Computed values

With DD-PBE0, we obtain for monoclinic Se$_2$S in P2$_1$, no. 4 (-3.6% biaxial strain in the (001) plane) a calculated smallest direct gap of 2.313 eV.
With DFT (PBEsol), we obtain for tetragonal CoPt$_2$Pd$_5$ in I4/mmm, no. 139 (spins ferromagnetic) a net moment of 0.50 μB per atom.
With DFT (r2SCAN), we obtain for tetragonal zinc monoselenide (ZnSe) in P4$_2$/mnm, no. 136 (+0.75% biaxial strain in the (100) plane) a hole mass (harmonic mean over directions) of 0.438 m_e, an energy relative to the unstrained cell of 0.781 meV/atom and a mean in-plane stress, positive in tension of 0.744 GPa. Experimentally, unstrained ZnSe (F-43m) has a hole mass of 0.6 m_e (density-of-states).
With PET-MAD-S 1.6 (machine-learned potential), we obtain for orthorhombic La$_2$SbTe in Cmme, no. 67 a bulk modulus of 52 GPa.
With DFT (PBEsol), we obtain for LaAlSiO in P63mc (at 7.5 GPa) a mean electron mass of 0.28 electron masses.
Calculations on Hf2TaCoSi4 in Pmm2 with r²SCAN-L yield a density of states within about 0.2 eV of the Fermi level of 0.497 states/eV per atom.
Calculations on Sr2MgTe3 in P-3m1 (P3m1 order with 17% unlike pairs) with WC (remark: doubtful: it includes the strain energy of another functional's geometry) yield an energy relative to the P-3m1 order with 33% unlike pairs of 3.814 meV/atom.
With DFT (PBEsol), we obtain for cubic indium digermanate (In$_2$Ge$_2$O$_7$) in Fd$\bar{3}$m, no. 227 (+1.2% uniaxial strain along [110]) a volume of 10.6 Å³ per atom. Experiment gives unstrained In2Ge2O7 (C2/m) a volume of 12.54 Å³/atom (diffraction).
With OFR2, we obtain for TiNb3CN3 in P3m1 (+1.6% biaxial strain in the (0001) plane) a volume of 10.8 Å³ per atom.
With DFT (r2SCAN), we obtain for monoclinic Sn$_4$Ga$_2$S in C2/m, no. 12 a mean distance from the Sn site to its first shell of neighbours of 2.826 Å.
Calculations on tetragonal CdGa$_2$ in I4/mmm, no. 139 with DFT (r2SCAN) yield an energy of formation of 0.13 eV per atom.
Calculations on trigonal Mg$_3$Cd$_3$S$_4$Se$_2$ in P3m1, no. 156 (-1.5% biaxial strain in the (0001) plane) with PET-OMat-S (machine-learned potential) yield an energy relative to the unstrained cell of 3.077 meV/atom and a mean in-plane stress, positive in tension of -1.291 GPa.
With DFT (PBEsol), we obtain for trigonal Ba$_2$CaSb$_2$ in P$\bar{3}$m1, no. 164 a calculated band gap of 0.20 eV.
Calculations on monoclinic HI$_3$ in P2$_1$/m, no. 11 with r²SCAN+D3(BJ) yield a volume of 37.6 Å³ per atom.
With SevenNet-0 (machine-learned potential), we obtain for hexagonal Mo$_4$AuGeC$_2$ in P$\bar{6}$m2, no. 187 (remark: without LO-TO splitting) a top optical phonon of 546 cm⁻¹.
With r²SCAN+rVV10, we obtain for orthorhombic TaV$_2$Si$_6$ in C222, no. 21 (+1.5% biaxial strain in the (001) plane) a density of states within about 0.2 eV of the Fermi level of 0.425 states/eV per atom.
With DFT (r2SCAN), we obtain for monoclinic LaCu$_2$BiS$_4$ in P2/m, no. 10 (remark: doubtful) a hole mass (harmonic mean over directions) of 0.269 m_e.
Calculations on ScRhGaAl4 in P4/mmm with DFT (r2SCAN) yield a lattice constant a of 4.185 Å, a lattice constant c of 6.695 Å, a density of 4.609 g/cm³ and a mean distance to the nearest neighbour of 2.606 Å.
With DFT (PBEsol), we obtain for Fe3N2 in R-3c (spins 120° order) a net moment of 0.00 μB per atom.
Calculations on V4WC4O in R-3m with PET-MAD-S 1.6 (machine-learned potential) yield a lowest optical phonon at the zone centre (negative if imaginary) of 74.12 cm⁻¹.
Calculations on hexagonal VPdS$_2$ in P$\bar{6}$m2, no. 187 with hybrid DFT (HSE06) (remark: without LO-TO splitting) yield a top optical phonon of 564 cm⁻¹.
Calculations on tetragonal CaLaMn$_4$Ge$_4$ in P4/mmm, no. 123 with PET-OMat-S (machine-learned potential) yield a shear modulus (Hill average) of 50.54 GPa, a Young's modulus (Hill average) of 127.5 GPa, an elastic constant C11 of 137.7 GPa, an elastic constant C12 of 63.10 GPa, an elastic constant C13 of 67.27 GPa and an elastic constant C33 of 129.8 GPa.
Calculations on orthorhombic Hf$_4$C$_3$N in Cmmm, no. 65 with DFT (PBEsol) yield a bulk modulus of 265 GPa.
With hybrid DFT (HSE06), we obtain for monoclinic CoCu$_2$Al$_4$ in C2/m, no. 12 a volume of 13.5 Å³ per atom.
With MACE-MPA-0 (machine-learned potential), we obtain for trigonal Eu$_2$In$_6$Cd in P$\bar{3}$m1, no. 164 (remark: without LO-TO splitting) a top optical phonon of 143 cm⁻¹.
Calculations on tetragonal K$_2$CuAuCl$_6$ in I4/mmm, no. 139 (+1% biaxial strain in the (001) plane) with SevenNet-0 (machine-learned potential) yield an energy relative to the unstrained cell of 0.366 meV/atom and a mean in-plane stress, positive in tension of 0.195 GPa.
With MS-PBEl, we obtain for Ga2Te2ClBr in Cm (remark: doubtful) a mean electron mass of 0.39 electron masses.
Calculations on rhombohedral AuAg$_6$ in R$\bar{3}$m, no. 166 with DFT (r2SCAN) yield a lattice constant a of 4.626 Å, a lattice constant c of 19.80 Å, a density of 11.46 g/cm³, a mean distance to the nearest neighbour of 2.822 Å, a shortest distance from Ag to its first shell of neighbours of 2.815 Å and a longest distance from Ag to its first shell of neighbours of 2.842 Å.
With rev-vdW-DF2, we obtain for Sb2CuTe4 in P3m1 a density of states within about 0.2 eV of the Fermi level of 0.483 states/eV per atom.
With DFT (PBEsol), we obtain for 1T-palladium diselenide (+1% uniaxial strain along [1-100]) a reflectance at 589 nm of 74.47 %, a refractive index at 589 nm of 2.235, an extinction coefficient at 589 nm of 4.954, a refractive index at 193 nm of 1.634 and an extinction coefficient at 193 nm of 1.063.
With DFT (PBEsol), we obtain for tetragonal Sr$_2$Cu$_3$GaSn$_4$ in P$\bar{4}$m2, no. 115 an energy of formation of -0.38 eV per atom.
Calculations on monoclinic Zr$_2$PtNiSi$_4$ in Pm, no. 6 (+1.5% biaxial strain in the (100) plane) with TPSS yield a density of states within about 0.2 eV of the Fermi level of 0.539 states/eV per atom.